{"formula": "Zr2N2O", "sg": "I4/mmm", "case": "+3% biaxial strain in the (100) plane, other dimensions held", "xc": "HSE", "remark": "doubtful", "m_e* [m_0]": 0.39}
{"formula": "stibnite-type Bi2S3", "case": "biaxially strained by +3% in the (100) plane, cell otherwise fixed", "xc": "r2SCAN+rVV10", "m_e* [m_0]": 0.41, "experimental value": "Bi2S3 (Pnma): electron mass = 0.76 m_e (polycrystal, 3.4e+19 carriers per cm³, 295 K)"}
{"formula": "C22H18B2", "sg": "P21/c, monoclinic", "case": "at a pressure of 4 GPa", "xc": "r2SCAN+D3(BJ)", "m_e* [m_0]": 1.42}
{"formula": "C2H8CdI2N4O2", "sg": "P21/c, monoclinic", "xc": "SG4", "m_e* [m_0]": 0.76}
{"formula": "CaK2Se2", "sg": "P-3m1", "case": "+1.6% biaxial strain in the (10-10) plane, other dimensions held", "xc": "HSE", "m_e* [m_0]": 0.27}
{"formula": "Bi2Ag2CuFr3", "sg": "C2/m, monoclinic", "xc": "HSE", "m_e* [m_0]": 0.17}
{"formula": "C8H10Se4", "sg": "P21", "xc": "rVV10", "m_e* [m_0]": 3.91}
{"formula": "TiCdRb2O4", "sg": "I-4, tetragonal", "xc": "r²SCAN", "m_e* [m_0]": 0.63}